Simulation summary

- Ti2Rh5Ni2Al5 in P4mm: SevenNet-l3i5 (machine-learned potential) polycrystalline shear modulus in the Voigt-Reuss-Hill approximation 38.61 GPa, E$_{Hill}$ 108.5 GPa, elastic tensor component C$_{11}$ 202.6 GPa, elastic tensor component C$_{12}$ 174.3 GPa, elastic tensor component C$_{13}$ 188.8 GPa, elastic tensor component C$_{33}$ 228.7 GPa
- antiperovskite Cr$_3$PtN, ε$_{biax}$ = +2.4% in the (111) plane: GGA-PBE a-axis lattice constant 3.878 Å, density 10.41 g cm⁻³, mean nearest-neighbour (NN) spacing 2.092 Å, shortest N–neighbor distance in the first coordination shell 1.939 Å, longest N bond length in the first coordination shell 1.939 Å, strain along the (111) plane normal -1.755 %; vs lab value: unstrained Cr3PtN (Pm-3m): a = 3.879 Å (experimental column of Table 9.1)